At the hybrid DFT (HSE06) level, Ba4PBiS in I4mm, tetragonal (at 1 GPa) shows a calculated band gap of 1.09 eV.

According to GW (G₀W₀@r²SCAN), beta-indium monoselenide in P63/mmc, hexagonal (at 1 GPa) has a calculated band gap of 1.44 eV. In the lab, InSe (P63/mmc) shows a band gap of 1.34 eV (as the energy of the lowest free exciton, at 17 K, by optical absorption, on a single crystal).

According to rev-vdW-DF2, SnClI in Pnma, orthorhombic (-0.5% uniaxial strain along [010]) has a calculated band gap of 2.34 eV.

At the hybrid DFT (HSE06) level, PbZn4S2Te3 in Cm, monoclinic shows a calculated band gap of 2.12 eV.

At the HSEsol level, In4NPBi2 in P3m1, trigonal shows a calculated band gap of 0.00 eV.

At the HSE06+D3 level, Si2HCl5 in P21/c shows a calculated band gap of 6.14 eV.

According to hybrid DFT (HSE06), LiSb3O8 in P21/c, monoclinic has a calculated band gap of 3.11 eV.

At the CAM-B3LYP level, LiAg2SbCl6 in R3, rhombohedral shows a calculated band gap of 6.78 eV.

According to DFT (PBEsol), MgCdTe2 in P-4m2 has a calculated band gap of 1.45 eV.

At the SOGGA11-X level, PdS6Br2 in P-1 (-0.5% uniaxial strain along [001]) shows a calculated band gap of 4.02 eV.

At the hybrid DFT (HSE06) level, SrInAgSSe2 in Cmcm shows a calculated band gap of 0.94 eV.

According to vdW-DF-cx, 3R-niobium disulfide in R3m, rhombohedral (at 4 GPa) has a calculated band gap of 0.00 eV. In experiments on NbS2 (P63/mmc) at ambient pressure, the band gap is 0 eV (a metal, no gap).

At the B3LYP level, zinc-blende Si0.5Sn0.5 shows a calculated band gap of 1.50 eV.

According to DFT (PBEsol), LiLuF4 in I41/a (started as C2/c) has a calculated band gap of 7.16 eV. As measured, it has a band gap of 11.0 eV (scheelite).

According to SCAN, Ti3Cu4 in I4/mmm, tetragonal has a calculated band gap of 0.00 eV.

According to WC, Co3Si in P63/mmc, hexagonal (+1% uniaxial strain along [0001]) has a calculated band gap of 0.00 eV. As measured, unstrained Co3Si (phase not stated) has a band gap of 0 eV (metallic, no gap).

At the BEEF-vdW level, MgZn3C4N8 in R-3m, rhombohedral shows a calculated band gap of 2.06 eV.

At the hybrid DFT (HSE06) level, Sc2Hf3N4 in P-3m1 shows a calculated band gap of 0.00 eV.

According to hybrid DFT (HSE06), Ni2AgCu5 in C2/m, monoclinic has a calculated band gap of 0.00 eV.

According to GW (G₀W₀@HSE06), C16H4Cl4N4 in P-1, triclinic (+0.5% biaxial strain in the (010) plane) has a calculated band gap of 3.36 eV.

According to hybrid DFT (HSE06), MoRu2Zn in Fm-3m, cubic has a calculated band gap of 0.00 eV.

According to DFT (r2SCAN), Ta2Co2SiGe in Pm, monoclinic (on the lattice of Ta2Pt2SiGe) has a calculated band gap of 0.00 eV.

At the HSE06+D3(BJ) level, NbZr3Se6Te2 in P3m1, trigonal (on the lattice of NbMo3Se6Te2) shows a calculated band gap of 0.00 eV.

At the r²SCANh level, CuFeCl3Br in P1, triclinic shows a calculated band gap of 1.74 eV.

At the r²SCAN+rVV10 level, C32H34N2O2S2 in P-1, triclinic shows a calculated band gap of 0.69 eV.

According to DFT (PBEsol), TaMnNi2 in I4/mmm, tetragonal has a calculated band gap of 0.00 eV.

According to WC, TiPtNi2Si4 in Pm, monoclinic has a calculated band gap of 0.00 eV.

At the hybrid DFT (HSE06) level, K4NiP2 in R-3m (remark: not the ground state) shows a calculated band gap of 1.63 eV.

At the hybrid DFT (HSE06) level, Pb5MgSe3Te3 in P3m1 shows a calculated band gap of 0.88 eV.

According to hybrid DFT (HSE06), La6Bi3PSe2 in C2/m, monoclinic has a calculated band gap of 0.00 eV.

At the rVV10 level, C6H9N3S2 in P21, monoclinic shows a calculated band gap of 1.65 eV.

According to PBEsol+DMFT, CoAu2In in Pmmm, orthorhombic has a calculated band gap of 0.00 eV.